Calculated properties

| formula | space group | system | theory | remark | result | experiment |
|---|---|---|---|---|---|---|
| B2 CoTi(211) surface | - | - | r2SCAN meta-GGA | - | work function 3.67 eV | - |
| monoclinic Zn₃MgO₄(010) surface | Cm | - | r2SCAN meta-GGA | - | surface energy 1.26 J/m² | - |
| tetragonal Co₃Fe₂Mn | P4/mmm | - | OFR2 | - | density 8.43 g/cm³; states at Fermi level 0.23 per eV per atom | - |
| cubic AlIn₃P₄(100) surface | P-43m | - | r2SCAN meta-GGA | - | surface energy 1.03 J/m² | - |
| Ti5TaOs4 | R-3m | - | r2SCAN meta-GGA | - | density 13.03 g/cm³; energy above competing phases 68 meV/atom; cohesive energy 6.97 eV/atom; states at Fermi level 0.57 per eV per atom | - |
| RbCaF3 | Pm-3m | - | G0W0 with the Bethe-Salpeter equation (from r²SCAN) | estimated for the indirect exciton, with the direct one at 9.84 eV | theoretical optical gap by G0W0 and the Bethe-Salpeter equation 9.70 eV | band gap = 10.9 eV |
| orthorhombic Co₂U₃Si₇ | Cmmm | - | r2SCAN meta-GGA | - | volume 16.4 Å³ per atom | - |
| BaLu2Te4 | Pnma | - | DFT (PBEsol) | - | theoretical band gap 0.51 eV | - |
| NiAs-type manganese monoarsenide(10-11) surface | - | - | r2SCAN meta-GGA | - | work function 4.11 eV | - |
| orthorhombic FeSm₂Ge₄ | Amm2 | - | DFT (PBEsol) | - | formation energy -0.66 eV per atom | - |
| chalcopyrite ZnSiP2 | I-42d | - | HSE06 hybrid DFT | - | theoretical least direct gap 1.96 eV | smallest direct gap = 2.96 eV (298 K) |
| orthorhombic difluorophosphoric anhydride (P₂O₃F₄) | Pcca | (302) slab | r²SCAN+rVV10 | - | surface energy 0.18 J/m² | - |
| Li2BeI4 | I-4 | - | r²SCAN+rVV10 | - | bulk modulus 17 GPa | - |
| dinickel orthosilicate spinel | - | - | r²SCAN+U | - | volume 9.3 Å³ per atom | volume = 9.30 Å³/atom (293 K, diffraction) |
| trigonal MgAs₂O₆ | P-31m | - | r2SCAN meta-GGA | - | magnetic moment 0.00 μB per atom | - |
| cubic Co₄MnTa(210) surface | F-43m | - | r2SCAN meta-GGA | - | work function 4.20 eV | - |
| Sb2O5 | C2/c | - | r2SCAN meta-GGA | - | shear modulus 89 GPa; Young's modulus 224 GPa | - |
| cubic Sn₂Co₆B | Fm-3m | - | r2SCAN meta-GGA | - | volume 11.8 Å³ per atom | - |
| orthorhombic Al₅As₃Se₃ | Pmm2 | - | the RPA on formation and cohesion (on r²SCAN's orbitals) | - | cohesive energy by the RPA 3.73 eV per atom; formation energy by the RPA -0.85 eV per atom | - |
| Mo3Ir | Pm-3n | (111) surface | r2SCAN meta-GGA | - | surface energy 3.05 J/m² | - |
| B2 FeTi | - | - | r²SCAN+DMFT at 600 K with a fixed double counting | - | magnetic ions' share of the states at the poorer edge of the gap by DMFT, taken as 0 if there is no gap or a wide band sets it 0.00 % | - |
| tetragonal Ba₈P₅H | I-4 | - | r²SCAN+rVV10 | - | magnetic moment 0.00 μB per atom | - |
| orthorhombic Zn₂SrO₃ | Cmc2₁ | - | HSE06 hybrid DFT | - | theoretical band gap 3.30 eV | - |
| orthorhombic FeLi₂RbO₃ | Cmcm | - | r²SCAN+U, by a search for non-collinear orders | - | net moment with spins free to turn 0.00 μB per formula unit | - |
| monoclinic IrNaF₅ | C2/c | - | r2SCAN meta-GGA | the magnetic order is undecided | largest atomic moment 0.49 μB; magnetisation 0.00 T; lead of parallel spins over the best other order -1 meV per magnetic atom | - |
| SrAg3Sb2 | C2/m | (11-2) surface | r2SCAN meta-GGA | - | work function 4.07 eV | - |
| SiTeS | C2/m | - | r²SCAN+rVV10 | - | formation energy -0.38 eV per atom | - |
| tetragonal Al₂GeS | I-42d | - | derived from G₀W₀@HSE06 | - | widening of HSE06's gap by G0W0 0.35 eV | - |
| orthorhombic MnHf₃N(011) surface | Cmcm | - | r2SCAN meta-GGA | - | surface energy 2.02 J/m² | - |
| cubic FeMn₇ | Fm-3m | - | r2SCAN meta-GGA | - | volume 13.5 Å³ per atom | - |
| orthorhombic CuY₃(011) surface | Pnma | - | r2SCAN meta-GGA | - | surface energy 1.15 J/m² | - |
| monoclinic NbFeTe₃ | P2₁/m | - | r²SCAN+rVV10 | - | theoretical band gap 0.08 eV | - |